## SrMgTi2N4 (P4mm)
PBEsol results
volume: 13.3 A^3/atom

## Ga2Al3P4As (Imm2), at 8 GPa
GFN1-xTB (tight binding) results
volume: 19.9 A^3/atom

## Sr2HgI4 (R-3m)
LDA results
volume: 39.9 A^3/atom

## Ba2SrAl2MoO9 (P-3m1)
PBEsol results
volume: 11.9 A^3/atom

## BaAg2 (P6/mmm)
HSE06 results
volume: 30.9 A^3/atom
observed: BaAg2 (Imma): volume 28.16 Å³/atom (diffraction)

## AuAlS2 (P2/c), +1.5% uniaxial strain along [001]
PET-OMat-S+D3(BJ) (machine-learned potential) results
volume: 18.6 A^3/atom

## Zn5S2Se2Te (R3m)
r2SCAN+D3(BJ) results
volume: 22.2 A^3/atom

## ZrSSe (P3m1), at 1.5 GPa
LDA results
volume: 21.4 A^3/atom

## LiRuGa2 (Fm-3m)
MS2 results
volume: 13.5 A^3/atom
observed: volume 14.03 Å³/atom (diffraction)

## LaYH4 (P4/mmm), 1 + 1 superlattice
HISS results
volume: 13.3 A^3/atom

## Sb4SeS (P-1)
r2SCAN+rVV10 results
volume: 31.9 A^3/atom

## GaAl2P2Sb (Imm2)
PET-OMAD-S+D3(BJ) (machine-learned potential) results
volume: 22.2 A^3/atom

## Sr2RuZnO6 (C2/m)
r2SCAN results
volume: 12.2 A^3/atom

## zeta′-Au5Sn, at 10 GPa
rev-vdW-DF2 results
volume: 17.3 A^3/atom
observed: Au5Sn (R32) at ambient pressure: volume 17.88 Å³/atom (diffraction)

## InAl2P3 (I-4m2), +1% biaxial strain in the (001) plane
MS-B86bl results
volume: 22.7 A^3/atom

## Pd2Tl3 (P-3m1)
r2SCAN-L results
volume: 23.0 A^3/atom